Calculated properties

When GdAl2 (P6/mmm) is calculated with r2SCAN, the net spin moment is 2.43 μ_B/atom. Measurements on GdAl2 (Fd-3m) find a saturation moment per atom of 2.277 μB (pendulum magnetometer).
When MnFe2Si (P4/mmm) is calculated with r2SCAN, the net spin moment is 1.81 μ_B/atom. Experiment gives MnFe2Si (L2_1, Fm-3m) a saturation moment per atom of 0.6 μB (5 K, bulk, prepared at 900 C).
When PtPdCo3 (Imm2) is calculated with HSE12, the net spin moment is 1.29 μ_B/atom.
When FeCo3Ga2 (Cmmm) is calculated with SCAN+rVV10, the net spin moment is 1.00 μ_B/atom.